DFT results

Crystal	Space group	System	Functional	Remark	Result	experiment
La3Sc	Imm2	+1.2% uniaxial strain along [010]	r2SCAN	-	longest Sc–X distance (X = first-shell neighbor) 3.847 Å; strain averaged over the two transverse directions -0.336 %	-
cubic nickel silicide NiSi	F$\bar{4}$3m, No. 216	P = 12 GPa	PBE+SOC	-	electronic density of states near the Fermi level (within about 0.2 eV) 0.452 states/eV per atom; average electron speed at the Fermi level 8.806 10⁵ m/s	-
monoclinic GeSi$_{3}$	Cm, No. 8	-1% [001] uniaxial strain	GFN1-xTB (tight binding)	-	atomic volume 24.1 A^3/atom	-
hexagonal tantalum rhenium sulfide TaReS$_{4}$	P$\bar{6}$m2, No. 187	-	PBEsol	-	electronic density of states near the Fermi level (within about 0.2 eV) 0.697 states/eV per atom; largest on-site spin moment 0.000 μ_B	-
rhombohedral Sn$_{2}$S$_{3}$O$_{12}$	R$\bar{3}$, No. 148	biaxial ε$_{∥}$ = -2%, (0001) plane	rev-vdW-DF2	-	atomic volume 14.4 A^3/atom	-
Hf2ZrSnO8	R3m	-	r2SCAN	-	atomic volume 10.9 A^3/atom	-
trigonal molybdenum niobium nitride MoNb$_{2}$N$_{3}$	P$\bar{3}$m1, No. 164	-	r2SCAN	-	electronic density of states near the Fermi level (within about 0.2 eV) 0.530 states/eV per atom	-
rhombohedral LiF$_{2}$H	R$\bar{3}$m, No. 166	-	PBE	-	ε(0) 8.5	-
Ga2Al3P5	C2	-	PBEsol	-	atomic volume 20.3 A^3/atom	-
hexagonal GeO$_{2}$	-	-	MACE-MPA-0+D3(BJ) (machine-learned potential)	-	atomic volume 13.8 A^3/atom	volume = 13.54 Å³/atom (298 K, diffraction)
orthorhombic intermetallic Fe$_{2}$Tl	Cmmm, No. 65	-	PBEsol	not the ground state	atomic volume 14.8 A^3/atom	-
monoclinic Au$_{2}$AsPO$_{8}$	C2, No. 5	-	SevenNet-l3i5 (machine-learned potential)	-	wavenumber of the lowest-lying optical phonon at the Brillouin zone centre (negative if imaginary) 78.62 cm-1	-
orthorhombic intermetallic WMo	Amm2, No. 38	+0.75% [010] uniaxial strain	r2SCAN	-	electronic density of states near the Fermi level (within about 0.2 eV) 0.467 states/eV per atom	-
monoclinic TiSi$_{2}$O$_{6}$	C2, No. 5	-3% (001) biaxial strain, out-of-plane dimension fixed	GLLB-SC	-	direction-averaged hole mass m$_{h}$ (harmonic mean) 3.461 m0	-
LaCrGe3	P63/mmc	-3% biaxial strain in the (0001) plane	PW91	-	electronic density of states near the Fermi level (within about 0.2 eV) 0.362 states/eV per atom; spin polarization near the Fermi level -49.84 %; largest on-site spin moment 1.688 μ_B	unstrained LaCrGe3 (hexagonal BaNiO3-type, P63/mmc): ordered moment = 1.25 μB (for Cr)
hexagonal tungsten molybdenum tantalum sulfide W$_{2}$MoTaS$_{8}$	P$\bar{6}$m2, No. 187	-	GFN1-xTB (tight binding)	-	C33 88.78 GPa; C44 8.01 GPa	-
rhombohedral molybdenum cobalt germanide MoCo$_{3}$Ge$_{4}$	R3, No. 146	-	PBEsol	-	net magnetic moment μ 0.06 μB/atom	-
hexagonal Ba$_{2}$CsAsBr$_{2}$	P$\bar{6}$m2, No. 187	-	HSE06	-	calculated minimum direct band gap 1.518 eV	-
trigonal ReWS$_{3}$Te	P3m1, No. 156	-	LDA	doubtful: it includes the strain energy of another functional's geometry	ΔH$_{f}$ -0.47 eV/atom	-
rhombohedral titanium niobium carbide TiNbC$_{2}$	R$\bar{3}$m, No. 166	-	r2SCAN	-	atomic volume 10.7 A^3/atom	-
monoclinic gallium aluminum nitride GaAl$_{3}$N$_{4}$	Pm, No. 6	biaxial ε$_{∥}$ = +1%, (010) plane	PBE+D4	-	direction-averaged hole mass m$_{h}$ (harmonic mean) 0.714 m0	-
monoclinic zirconium selenide ZrSe$_{2}$	P2$_{1}$/c, No. 14	-	PBEsol	-	ΔE (vs. P42/nmc phase) -175.8 meV/atom	-
monoclinic sodium silver copper fluoride NaAgCuF$_{4}$	Pc, No. 7	+2.25% shear, axes [010] and [001]	SevenNet-l3i5 (machine-learned potential)	-	total energy per atom referenced to zero strain 0.264 meV/atom; shearing stress (τ) 0.276 GPa	-
MoSeTe	-	2D form	r2SCAN	doubtful	E$_{vac}$ − E$_{CBM}$ 3.61 eV	-
TaNbO4	Cmmm	-	MACE-MPA-0 (machine-learned potential)	-	ΔH$_{f}$ -2.69 eV/atom	-
AlBiFe2O6	No. 146	+3% uniaxial strain along [0001], other dimensions held	PBEsol	-	avg. NN distance r$_{NN}$ 1.972 Å; shortest O–neighbor distance in the first coordination shell 1.919 Å; longest O–X distance (X = first-shell neighbor) 2.139 Å	-
hexagonal In$_{2}$PI	P$\bar{6}$m2, No. 187	P = 2 GPa	rev-vdW-DF2	-	atomic volume 33.9 A^3/atom	-
orthorhombic tantalum niobium phosphide TaNbP$_{2}$	Pmm2, No. 25	-1% [100] uniaxial strain	LDA	-	electronic density of states near the Fermi level (within about 0.2 eV) 0.179 states/eV per atom; total energy per atom referenced to zero strain 1.141 meV/atom; σ (uniaxial, tension positive) -2.341 GPa	-
trigonal hafnium niobium oxide Hf$_{2}$NbO$_{6}$	P$\bar{3}$m1, No. 164	biaxial ε$_{∥}$ = +1.5%, (0001) plane	PBEsol	-	atomic volume 10.5 A^3/atom	-
hexagonal intermetallic WCu$_{5}$	P6$_{3}$22, No. 182	P = 9 GPa	LAK	-	electronic density of states near the Fermi level (within about 0.4 eV) 0.556 states/eV per atom	-
monoclinic Hg$_{4}$Pb$_{4}$S$_{7}$Se	Cm, No. 8	-	PBE	doubtful	direction-averaged hole mass m$_{h}$ (harmonic mean) 0.591 m0	-
4H-SiC	-	+2.4% [1$\bar{1}$00] uniaxial strain	r2SCAN	without LO-TO splitting	highest phonon wavenumber at q = 0 (without LO–TO splitting) 919 cm-1	unstrained SiC (3-layer polytype, F-43m): highest zone-centre phonon = 795 cm⁻¹ (Raman)